Simulation summary

| crystal | symmetry | system | method | remark | calculated band gap [eV] | experiment |
|---|---|---|---|---|---|---|
| IrIn$_{2}$ | No. 140 | - | hybrid DFT (HSE06) | - | 0.0 | - |
| inverse perovskite Sr$_{3}$PbO | - | (110) in-plane biaxial strain of -1% | HISS+SOC | doubtful: the k-points may have missed a band edge, or a crossing of bands | 0.2 | - |
| Rh$_{2}$In$_{3}$Sn | No. 42 | - | hybrid DFT (HSE06) | - | 0.0 | - |
| MgZnO2 | P4/mmm | - | hybrid DFT (HSE06) | - | 3.4 | MgZnO2 (alloy, P63mc): band gap 4.5 eV (film) |
| Sc2Se2Te | Immm | +1.5% biaxial strain in the (100) plane | evGW@r2SCAN | - | 2.2 | - |
| SiSH$_{2}$ | No. 8 | - | SCAN+rVV10 | - | 2.3 | - |
| CsZnP | No. 187 | - | DSH | - | 1.5 | - |
| AgCdHgGaTe$_{4}$ | No. 82 | - | mTASK | - | 1.0 | - |